DFT results

Calculations on I1 N1 Sr2 in R3̄m, #166 with SevenNet-0 (machine-learned potential) yield a mean atomic volume of 27.6 Å3/atom. Experimentally, I1 N1 Sr2 (R-3m) has a volume of 26.69 Å³/atom (150 K, diffraction).
With SevenNet-0 (machine-learned potential), we obtain for C6 Nb5 Ta1 in P6̄, #174 ((0001) in-plane biaxial strain of -1%) a mean atomic volume of 12.2 Å3/atom.
With PBEsol, we obtain for ScAlO3 in R32 (+0.75% biaxial strain in the (11-20) plane) a mean atomic volume of 10.1 Å3/atom. In experiments on unstrained ScAlO3 (Pnma), the volume is 9.30 Å³/atom (diffraction).
With PBEsol, we obtain for C40 VSi₂ in P6₂22, #180 a mean atomic volume of 12.5 Å3/atom. In experiments on it, the volume is 12.82 Å³/atom (diffraction).
Calculations on ordered ZnS₀.₈Te₀.₂ in I4̄m2, #119 ((001) in-plane biaxial strain of +1.5%) with PBEsol yield a mean atomic volume of 21.0 Å3/atom.
Calculations on Ag1 Al2 Cu1 in P2/m, #10 ((001) in-plane biaxial strain of -2.4%) with PBE yield a mean atomic volume of 15.3 Å3/atom.
Calculations on As1 Bi1 O4 Y4 in C2/m, #12 (-4.5% [010] uniaxial strain) with vdW-DF yield a mean atomic volume of 19.9 Å3/atom.
With PBEsol, we obtain for Lu1 Se2 Tl1 in R3̄m, #166 a mean atomic volume of 26.8 Å3/atom.
With vdW-DF, we obtain for Ti2TaNi2PdGe3 in Amm2 (+1.5% biaxial strain in the (001) plane) a mean atomic volume of 15.7 Å3/atom.
With LDA, we obtain for Sc2GaN3 in I4/mmm a mean atomic volume of 10.4 Å3/atom.
With PBE, we obtain for Co1 La1 O4 Sr1 in Cmcm, #63 a mean atomic volume of 13.1 Å3/atom.
Calculations on Ga1 Li1 Se2 in Pna2₁, #33 with PBEsol yield a mean atomic volume of 23.1 Å3/atom. As measured, it has a volume of 22.98 Å³/atom (diffraction).
With PBE, we obtain for Ba1 Ca2 O9 Ti3 in Cmmm, #65 (at a pressure of 1.5 GPa) a mean atomic volume of 12.1 Å3/atom.
Calculations on Au1 Rb1 in Pm3̄m, #221 with PBE yield a mean atomic volume of 35.8 Å3/atom. In the lab, Au1 Rb1 (Pm-3m) shows a volume of 34.41 Å³/atom (293 K, diffraction).
Calculations on Ga1 O3 Sc1 in R3̄, #148 (-0.75% [112̄0] uniaxial strain) with PBEsol yield a mean atomic volume of 10.6 Å3/atom.
Calculations on cubic TiF₃ with PBEsol yield a mean atomic volume of 14.8 Å3/atom. Measurements on TiF3 (R-3c) find a volume of 14.53 Å³/atom (diffraction).
Calculations on Co1 Ge1 Pt3 Si3 in Pm, #6 ((001) in-plane biaxial strain of -0.5%) with r²SCAN yield a mean atomic volume of 14.4 Å3/atom.
With PBEsol, we obtain for MgGaAlO4 in Imma (-1.6% uniaxial strain along [100]) a mean atomic volume of 9.9 Å3/atom.
With GFN1-xTB (tight binding), we obtain for Ga3 O6 Sc1 in Cm, #8 ((001) in-plane biaxial strain of +3%) a mean atomic volume of 11.2 Å3/atom.
Calculations on Co7 Mn1 in P4/mmm, #123 with PBEsol yield a mean atomic volume of 10.4 Å3/atom.
With PET-OMat-S+D3(BJ) (machine-learned potential), we obtain for berndtite (SnS₂) in P3̄m1, #164 a mean atomic volume of 22.6 Å3/atom.
Calculations on Lu1 O6 Se1 Ti1 in P312, #149 with PBEsol yield a mean atomic volume of 11.8 Å3/atom.
Calculations on Ge1 Si12 Sn1 in R3m, #160 with PBEsol yield a mean atomic volume of 21.1 Å3/atom.
With MACE-MPA-0 (machine-learned potential), we obtain for Sr2MgIrO6 in Fm-3m a mean atomic volume of 12.7 Å3/atom.